Computed values

formula & space group & system & observed & method & result \\
\hline
alpha-FeSi2 & - & - & - & r2SCAN, from the optical spectrum & free-carrier plasma energy 2.76 eV \\
Pb2Bi2Te2Se3 & P-3m1 & - & - & HSE06 with spin-orbit coupling & E_g (HSE06+SOC) 0.40 eV; signed inversion gap at the HSE06 level (positive if normal, negative if inverted) -0.43 eV; HSE06 topological band gap 0.40 eV \\
Ca3Hf5N8 & R-3m & - & - & r2SCAN & minimum plasma energy over polarizations 4.75 eV; intermediate-to-maximum principal plasma frequency ratio 1; fraction of incident solar radiation absorbed by a flat surface 53 %; visible light transmission (VLT) at 10 nm film thickness 93 %; localised surface plasmon Q factor (−ε_1/ε_2) for 633 nm light 0.00; optical reflectance for 633 nm light 4 % \\
Li5Cu2Ge2 & P-3m1 & - & - & r2SCAN & volume 14 Å3/atom \\
ordered Sn0.25Ge0.25Si0.5 & I212121 & (010) slab & - & r2SCAN & IP 5.0 eV \\
LuV(BO3)2 & R-3 & temperature: 300 & - & Boltzmann equation in r2SCAN & mean relative spectral width of the phonon modes at 300 K from Boltzmann transport theory at the r²SCAN level 1.35 %; coherence fraction κ_C/(κ_P + κ_C) at 300 K from r2SCAN BTE calculations 3.14 % \\
ordered HfSn0.25Ge0.75Te & P-42m & - & - & r2SCAN & resistivity ρ at 300 K 19 μΩ-cm \\
BeB2CN4 & Pmn21 & - & - & HSE06 & enthalpy of formation -0.9 eV per atom \\
SrSn2P2 & R-3m & - & - & r2SCAN & enthalpy of formation -0.6 eV per atom \\
Sc3GaO6 & R-3 & - & - & r2SCAN & volume 11 Å3/atom \\
ordered Nb3Sn0.25Ge0.75 & Fm-3 & (100) slab & - & r2SCAN & specific surface energy 2.1 J/m² \\
ZnSnO2 & Pmn21 & - & - & TASK & calculated band gap 3.0 eV \\
CaNb2O6 & Pnma & (110) slab & - & r2SCAN & specific surface energy 1.1 J/m² \\
cubic SrTiO3 & - & - & smallest direct gap = 3.75 eV (cubic perovskite), band gap = 3.2 eV (powder, photoelectrochemical photocurrent spectrum), density = 5.123 g/cm³ (298 K) & r2SCANh & calculated smallest valence-to-conduction band separation at the same k-point 3.47 eV; calculated band gap including spin-orbit coupling 3.09 eV; calculated density 5.15 g cm⁻³; decomposition energy (negative if stable) -48 meV atom⁻¹ \\
CsTlCu2O2 & Pmmn & - & - & r2SCAN+U & magnetic moment 0.0 μ_B/atom \\
Ba(IO3)2·H2O & P-1 & - & volume = 14.71 Å³/atom (diffraction) & r2SCAN & volume 15 Å3/atom \\
PbHf3O8 & P-4m2 & - & - & G0W0@r2SCAN (with r2SCAN's spin-orbit coupling added) & calculated lowest direct G₀W₀ quasiparticle gap including SOC 3.86 eV; calculated E_g,dir − E_g (G0W0+SOC) 0.39 eV \\
AgZnSe2 & P-4m2 & - & - & r2SCAN & bulk modulus B_0 60 GPa \\
YTh2H6 & P-3m1 & spin-orbit: if heavy & - & the Boltzmann equation for a metal (r2SCAN, scaled by Ziman's formula, with PBEsol's spin-orbit correction) & r2SCAN Ziman electron-phonon resistivity at 77 K, SOC-corrected where applicable 1.95 μΩ-cm \\
BaCuGe & P63/mmc & spin-orbit: if heavy & - & linear response in r2SCAN & electron-phonon mass enhancement parameter λ at the r2SCAN level, after any spin-orbit coupling correction 0.45 \\
In4AsP3 & P-43m & - & - & phonons at Γ and the response to a field (r2SCAN+rVV10) & static dielectric constant ε_s (AMSET input) 13.1; effective PO phonon energy ħω_PO 39 meV \\
KNa2AgAu2Se3 & C2/m & - & - & r2SCANh & calculated band gap 2.9 eV \\
In4Ga3Al & I4/mmm & - & - & r2SCAN+rVV10 & enthalpy of formation 0.1 eV per atom \\
MgAl2Te4 & Amm2 & (010) slab & - & r2SCAN+rVV10 & IP 4.2 eV \\